With DFT (r2SCAN), we obtain for TaNiPt [Pmmn, #59] a magnetic moment per atom of 0.00 μB per atom.
With DFT (r2SCAN), we obtain for the (0001) face of Pr4Ni25 [R-3m, #166] an energy of carbon adsorption with the regularized-restored SCAN (r²SCAN) functional of 1.99 eV, an energy of oxygen adsorption with the regularized-restored SCAN (r²SCAN) functional of -0.14 eV and a r²SCAN adsorption energy difference ΔE_C* − ΔE_O* of 2.13 eV.
Calculations on Hf6Zr4SnO21 [P-1, #2] with DFT (r2SCAN) yield a ρ of 8.13 g cm⁻³, a formation energy with respect to competing phases of 34 meV atom⁻¹ and an atomization energy per atom of 7.47 eV per atom.
Calculations on MgB12C2 [Imma] with r2SCAN+rVV10 yield a ΔEf of -0.20 eV per atom.
Calculations on MgZnSn2As4 [I-4, #82] with hybrid DFT (HSE06) yield a computed bandgap energy of 0.98 eV.
Calculations on the (100) face of tin tetrachloride (SnCl4) [P2_1/c, #14] with r2SCAN+rVV10 yield a specific surface energy of 0.10 J m⁻².
Calculations on GaMoO3 [C2/c] with HSE06, on the structure from r2SCAN+U, of the electrons alone, at long wavelengths yield a refractive index anisotropy (Δn) of 0.120 and a real part of the refractive index of 2.030.
Calculations on Ba2Sr4Y3W6N18 [C2/m, #12] with DFT (r2SCAN) yield a magnetic moment per atom of 0.00 μB per atom.
Calculations on KTi6Sb8 [P6/mmm, #191] with DFT (r2SCAN) yield a ρ of 5.57 g cm⁻³, a formation energy with respect to competing phases of 41 meV atom⁻¹, an atomization energy per atom of 3.79 eV per atom and a total DOS at the Fermi energy of 0.53 per eV per atom.
With hybrid DFT (HSE06), we obtain for rhombohedral tricalcium silicate a computed smallest direct gap of 4.82 eV.
With DFT (r2SCAN), we obtain for MgMn6Sn4Si2 [P6/mmm, #191] a maximum local moment m_max of 3.30 Bohr magnetons, a μ_0M_s of 0.00 T, an absolute DOS spin polarization at EF of 0.00 % and an energy of the lowest non-ferromagnetic order relative to the ferromagnetic state of -34 meV per magnetic atom.
With r2SCAN+rVV10, we obtain for ErNb4Se8 [P6_3/mmc, #194] a ρ of 6.69 g cm⁻³, a formation energy with respect to competing phases of 10 meV atom⁻¹ and a total DOS at the Fermi energy of 0.07 per eV per atom.
With DFT (r2SCAN), we obtain for zinc tin phosphide (ZnSnP2) [Cm, #8] a volume of 22.6 Å³/atom.
With hybrid DFT (HSE06), we obtain for Mg4InGa7Te16 [P-4, #81] a computed bandgap energy of 1.35 eV.
Calculations on MgAlSnN3 [Cc, #9] with hybrid DFT (HSE06) yield a ΔEf of -0.73 eV per atom.
With DFT (r2SCAN), we obtain for dysprosium oxysulfide (Dy2O2S) [P6_3/mmc, #194] a high-frequency dielectric constant ε∞ (r2SCAN) of 4.79.
Calculations on wurtzite cadmium sulfide with r2SCAN+rVV10 yield a ΔEf of -0.79 eV per atom. Experiment gives it a formation enthalpy of -144 kJ/mol (298 K).
Calculations on barium platinate (BaPtO3) [C2/m, #12] with DFT (r2SCAN) yield a ΔEf of -1.71 eV per atom.
With hybrid DFT (HSE06), we obtain for TlDy15O23(O2) [P1, #1] (remark: 4f levels left out) a computed bandgap energy of 4.14 eV.
Calculations on the (010) face of Cu5Au3Te [Cmcm, #63] with the study of adsorption in HSE06+D4 (starting from r2SCAN's structures) yield a H adsorption energy (HSE06+D4) of 0.23 eV, a CO adsorption energy (HSE06+D4) of -0.12 eV and a hydrogen adsorption energy minus CO adsorption energy from HSE06 with the D4 dispersion correction of 0.35 eV.
With r2SCAN+rVV10, we obtain for Ag2MgSnSe4 [I-4, #82] a shear elastic modulus of 12 GPa and an elastic modulus (E) of 32 GPa.
Calculations on CaCu5 [P6/mmm, #191] with DFT (r2SCAN) yield a volume of 14.7 Å³/atom.
With DFT (r2SCAN), we obtain for the (101) face of YHf2Re6 [I4_1/amd, #141] a specific surface energy of 2.76 J m⁻².
Calculations on In2Mo5O10 [P-1, #2] with DFT (r2SCAN) yield a ΔEf of -1.77 eV per atom.
With DFT (r2SCAN), we obtain for Ba2La5As3S4 [I4/mmm, #139] a volume of 29.3 Å³/atom.
Calculations on the (311) face of MoNi10B3 [Fm-3m, #225] (spin-unpolarized) with DFT (r2SCAN) yield a specific surface energy of 2.63 J m⁻².
With r2SCAN+rVV10, we obtain for the (0001) surface of RbLa2Te3 [P63/mmc] a specific surface energy of 0.47 J m⁻².
Calculations on Cd2Al2O5 [Cc, #9] (gap: HSE06, wavelength: 589, thickness: 500) with r2SCAN with independent particles and HSE06's gap, at 589 nm yield a refractive index n at 589 nm (below the direct band gap) of 1.93 and a birefringence at 589 nm (if below the direct band gap) of 0.006.
Calculations on Li8Cd4InSn2SbTe16 [P-4m2, #115] with r2SCAN+rVV10 yield a magnetic moment per atom of 0.00 μB per atom.
Calculations on CoSn [P6/mmm] with DFT (r2SCAN) yield a volume of 17.1 Å³/atom.
With DFT (PBEsol), we obtain for β-dimolybdenum nitride a volume of 11.8 Å³/atom. Experiment gives it a volume of 11.76 Å³/atom (diffraction).
With DFT (r2SCAN), we obtain for BiVO5 [C2/c, #15] a ρ of 5.13 g cm⁻³, a formation energy with respect to competing phases of 203 meV atom⁻¹ and an atomization energy per atom of 4.64 eV per atom.